{"compound": "ThSi", "space_group": "Pnma", "method": "LDA", "formation energy [eV/atom]": -0.69, "experiment": "formation enthalpy = -126 kJ/mol (298 K)"}
{"compound": "rock salt hafnium(IV) carbide", "method": "HSE06+D3", "lattice constant a [Å]": 4.599, "experiment": "a = 4.64 Å"}
{"compound": "CsSCN", "space_group": "Pnma", "method": "r2SCAN+rVV10", "volume [Å³/atom]": 25.4, "experiment": "volume = 26.31 Å³/atom (diffraction)"}
{"compound": "Sr2YNbO6", "space_group": "P21/c", "method": "PBE", "remark": "of the electrons alone, at long wavelengths", "refractive index": 2.14, "birefringence": 0.0117}
{"compound": "RbAg2SbS4", "space_group": "P3221", "method": "HSE06, corrected for spin-orbit coupling", "formation energy [eV/atom]": -0.48}
{"compound": "YNiC2", "space_group": "Amm2", "method": "r2SCAN", "lattice constant c [Å]": 5.981, "experiment": "a = 3.573, b = 4.508, c = 6.035 Å (orthorhombic CeNiC2-type, Amm2 setting, powder XRD, on the paper's own axes)"}
{"compound": "cubic BaSnO3", "space_group": "Pm-3m", "method": "B3LYP", "theoretical band gap [eV]": 2.37, "experiment": "band gap = 3.0 eV (cubic perovskite, indirect, approximate)"}
{"compound": "InAlP2", "space_group": "I-42d", "system": "on the r2SCAN structure", "method": "QSGW with the vertex", "theoretical band gap [eV]": 2.61, "experiment": "In0.5Al0.5P (zincblende random alloy, F-43m): smallest direct gap = 2.6 eV (film, low-temperature optical absorption)"}
{"compound": "Mn5Si3-type Zr5Si3", "method": "BEEF-vdW, with its ensemble's spread", "formation energy [eV/atom]": -0.82, "experiment": "formation enthalpy = -146.7 kcal/mol (298 K)"}
{"compound": "alpha-gallium mononitride", "method": "rev-vdW-DF2", "lattice constant a [Å]": 3.205, "lattice constant c [Å]": 5.227, "experiment": "a = 3.19, c = 5.189 Å (wurtzite, 298 K)"}
{"compound": "bismuth tetrathiophosphate", "space_group": "Ibca", "method": "LDA", "formation energy [eV/atom]": -0.34}
{"compound": "gamma-Si3N4", "space_group": "Fd-3m", "method": "r2SCAN-L", "formation energy [eV/atom]": -0.96, "experiment": "formation enthalpy = -776 kJ/mol, or -1.149 eV/atom (powder, oxide melt drop solution calorimetry)"}
{"compound": "hexagonal trisodium antimonide", "space_group": "P63/mmc", "method": "revPBE+D3", "volume [Å³/atom]": 27.4, "experiment": "volume = 29.48 Å³/atom (diffraction)"}
{"compound": "Li3NiCoMnO6", "space_group": "C2", "method": "vdW-DF-cx", "lattice constant a [Å]": 4.949, "lattice constant b [Å]": 8.569, "lattice constant c [Å]": 4.992, "cell angle β [degrees]": 109.40}
{"compound": "B27 iron monoboride", "method": "r2SCANh", "bulk modulus [GPa]": 180, "experiment": "bulk modulus = 248 GPa (powder, X-ray diffraction in a diamond anvil cell to 24 GPa)"}
{"compound": "BaY2CuO5", "space_group": "Pnma", "method": "HSEsol", "spin moment of Cu [μB]": 0.70, "experiment": "ordered moment = 0.55 μB (orthorhombic Pnma, for Cu, neutron diffraction)"}